First-principles data

| crystal | symmetry | system | lab value | functional | volume [Å³ per atom] |
|---|---|---|---|---|---|
| Nb-Ni-Pt compound Nb2NiPt | P2/m | (4,4) superlattice | - | DFT-PBEsol | 14.9 |
| Zr-Nb-V-Mn compound ZrNbVMn | P4/mmm | (1,1) superlattice | - | BEEF-vdW | 16.3 |
| rock-salt NbC | Fm-3m | - | volume = 11.16 Å³/atom (diffraction) | HISS | 10.9 |
| Rh-Li-Zn-Ga compound RhLiZnGa | P-1 | (2,2) superlattice | - | DFT-PBEsol | 13.7 |
| tantalum niobium nitride TaNbN2 | Pmm2 | (2,2) superlattice | - | DFT-r2SCAN | 11.4 |
| Nb3Tl | Pm-3n | - | volume = 18.58 Å³/atom (diffraction) | SG4 | 18.4 |
| Hf-Ti-Nb compound HfTiNb4 | C2/m | (2,2) superlattice | - | DFT-PBEsol | 17.9 |
| V4Ta2TiZrGe4 | Pmm2 | (1,1) superlattice | - | PET-OMat-S (machine-learned potential) | 15.7 |
| Li-Cd-Ag compound Li2Cd2Ag | P4/n | (2,2) superlattice | - | DFT-PBEsol | 17.2 |
| Ta2WAl | P4/mmm | - | - | DFT-HSE06 | 16.8 |
| Hf-Ti-Ir compound HfTiIr2 | Pmma | (2,2) superlattice | - | SevenNet-l3i5 (machine-learned potential) | 16.4 |
| strontium nickel gallium germanide Sr2Ni4GaGe | Pmm2 | (1,1) superlattice | - | DFT-r2SCAN | 19.2 |
| sodium strontium calcium antimonide Na2SrCaSb2 | P-4m2 | (2,2) superlattice | - | DFT-r2SCAN | 35.2 |
| Ti-Co-Cu-Al compound Ti4CoCuAl4 | P4mm | (2,2) superlattice | - | DFT-PBEsol | 14.5 |
| lithium cobalt iridium silicide LiCoIrSi | P3m1 | (3,3) superlattice | - | SevenNet-0 (machine-learned potential) | 11.6 |
| HfSeTe | P-3m1 | - | - | r2SCAN+D3(BJ) | 27.9 |